{"formula": "C6GeSi5", "sg": "P31m, trigonal", "case": "-0.5% (10-10) biaxial strain", "xc": "HSE06", "calculated minimum direct band gap [eV]": 3.251}
{"formula": "ScZn4", "sg": "I4/mmm", "xc": "PET-MAD-S 1.6 (machine-learned potential)", "cell volume per atom [A^3/atom]": 15.9}
{"formula": "AlAs3GaIn", "sg": "P3m1, trigonal", "xc": "PBE", "lattice constant a [Å]": 4.154, "lattice parameter c [Å]": 20.56, "ρ_calc [g/cm3]": 4.716, "average nearest-neighbor distance ⟨dNN⟩ [Å]": 2.521, "shortest As nearest-neighbour distance [Å]": 2.497, "largest As–ligand distance in the first coordination shell [Å]": 2.672}
{"formula": "ordered InP0.4As0.6", "sg": "Imm2, orthorhombic", "case": "(010) in-plane biaxial strain of +1.5%, no out-of-plane cell relaxation", "xc": "r2SCAN+rVV10", "calculated minimum direct band gap [eV]": 0.208, "expt.": "InP0.4As0.6 (alloy, F-43m): band gap = 0.79 eV (film, 77 K, photoluminescence)"}
{"formula": "Hg6SSeTe4", "sg": "C222, orthorhombic", "xc": "r²SCAN", "ρ_calc [g/cm3]": 7.678, "average nearest-neighbor distance ⟨dNN⟩ [Å]": 2.732, "lattice constant a [Å]": 6.426, "b [Å]": 19.11, "lattice parameter c [Å]": 6.428, "mean distance d_avg of the 4 nearest atoms from the Hg site [Å]": 2.777}
{"formula": "CHfNSi", "sg": "Cm, monoclinic", "xc": "PBE", "cell volume per atom [A^3/atom]": 11.2}
{"formula": "KLaSe6Zr2", "sg": "P4/mmm, tetragonal", "xc": "PBEsol", "lattice constant a [Å]": 5.169, "lattice parameter c [Å]": 10.31, "ρ_calc [g/cm3]": 5.028, "average nearest-neighbor distance ⟨dNN⟩ [Å]": 2.780, "shortest K nearest-neighbour distance [Å]": 3.655, "largest K–ligand distance in the first coordination shell [Å]": 3.939}
{"formula": "magnesium silicon arsenide (MgSiAs2)", "sg": "P3m1, trigonal", "xc": "PET-OMat-S (machine-learned potential)", "remark": "without LO-TO splitting", "top zone-centre optical mode [1/cm]": 403}
{"formula": "Pb4Pt", "sg": "Ccce, orthorhombic", "case": "lattice parameters set to PtSn4 values", "xc": "PBEsol", "density of states within about 0.2 eV of the Fermi energy [states/eV per atom]": 0.340}
{"formula": "TaNb3C2N2", "sg": "Pmm2", "case": "-2.25% biaxial strain in the (100) plane", "xc": "TPSS", "remark": "doubtful: the k-mesh, or the interpolation on it, may be too coarse", "density of states within about 0.2 eV of the Fermi energy [states/eV per atom]": 0.432}
{"formula": "rutile nickelous fluoride", "sg": "P4_2/mnm, tetragonal", "xc": "MACE-MPA-0 (machine-learned potential)", "cell volume per atom [A^3/atom]": 11.3, "expt.": "volume = 11.11 Å³/atom (diffraction)"}
{"formula": "Au2Mn", "sg": "I4/mmm, tetragonal", "case": "+0.8% (001) biaxial strain", "xc": "vdW-DF-cx", "density of states within about 0.2 eV of the Fermi energy [states/eV per atom]": 0.312, "average Fermi velocity [10⁵ m/s]": 8.136, "spin polarization near EF [%]": -3.54, "highest spin magnetic moment among all atomic sites [Bohr magnetons]": 3.847, "strain energy [meV per atom]": 1.135, "mean biaxial stress (tension positive) [GPa]": 1.441, "expt.": "unstrained Au2Mn (I4/mmm): ordered moment = 3.5 μB (for Mn)"}
{"formula": "ordered Cd0.2Zn0.8O", "sg": "R3m, rhombohedral", "xc": "PBE", "remark": "doubtful: the gap is so narrow that the bands may be inverted", "electron effective mass m* [mₑ]": 0.08}
{"formula": "Si7Ge3Sn4", "sg": "Imm2", "case": "+0.5% uniaxial strain along [010]", "xc": "PET-OMat-S (machine-learned potential)", "strain energy [meV per atom]": 0.194, "σ (uniaxial, tension positive) [GPa]": 0.492}
{"formula": "GeO5W", "sg": "I4mm, tetragonal", "case": "under 1.5 GPa pressure", "xc": "PBEsol", "lattice constant a [Å]": 5.043, "lattice parameter c [Å]": 8.747, "ρ_calc [g/cm3]": 5.022, "average nearest-neighbor distance ⟨dNN⟩ [Å]": 1.799, "shortest Ge nearest-neighbour distance [Å]": 1.803, "largest Ge–ligand distance in the first coordination shell [Å]": 1.806}
{"formula": "HgZn5S4Se2", "sg": "Cm", "case": "+1.5% biaxial strain in the (001) plane", "xc": "PBE", "calculated minimum direct band gap [eV]": 0.802}
{"formula": "hcp palladium", "sg": "P6_3/mmc, hexagonal", "xc": "PBE", "ρ_calc [g/cm3]": 11.50, "average nearest-neighbor distance ⟨dNN⟩ [Å]": 2.765, "lattice constant a [Å]": 2.765, "lattice parameter c [Å]": 4.642, "mean distance d_avg of the 12 nearest atoms from the Pd site [Å]": 2.791, "expt.": "Pd (Fm-3m): density = 12.023 g/cm³ (296 K, annealed)"}
{"formula": "Na2InScO4", "sg": "P-3m1", "xc": "PBEsol", "remark": "doubtful", "hole effective mass mh* harmonically averaged over directions [mₑ]": 1.252}
{"formula": "BrC2Sc3", "sg": "P-3m1, trigonal", "case": "lattice parameters set to Sc3C2Cl values", "xc": "HSE06", "calculated minimum direct band gap [eV]": 1.282}
{"formula": "ordered Al0.75In0.25N", "sg": "Pm-3m, cubic", "case": "under 6 GPa pressure", "xc": "PBEsol+D3(BJ)", "remark": "doubtful", "hole effective mass mh* harmonically averaged over directions [mₑ]": 0.389}
{"formula": "mercury(I) molybdate (Hg2MoO4)", "sg": "I4/mmm, tetragonal", "xc": "r²SCAN", "remark": "doubtful: it includes the strain energy of another functional's geometry", "formation enthalpy [eV atom⁻¹]": -1.08}
{"formula": "4H-germanium carbide", "case": "+1% (0001) biaxial strain", "xc": "PBEsol", "cell volume per atom [A^3/atom]": 12.1}
{"formula": "BeCd2Se4Zn", "sg": "Pmm2, orthorhombic", "xc": "PBEsol", "hole effective mass mh* harmonically averaged over directions [mₑ]": 0.232}
{"formula": "As2Ga6PSb3", "sg": "Pm, monoclinic", "case": "lattice parameters set to In6PAs2Sb3 values", "xc": "PET-MAD-S 1.6 (machine-learned potential)", "G_VRH [GPa]": 26.81, "E_VRH [GPa]": 58.34}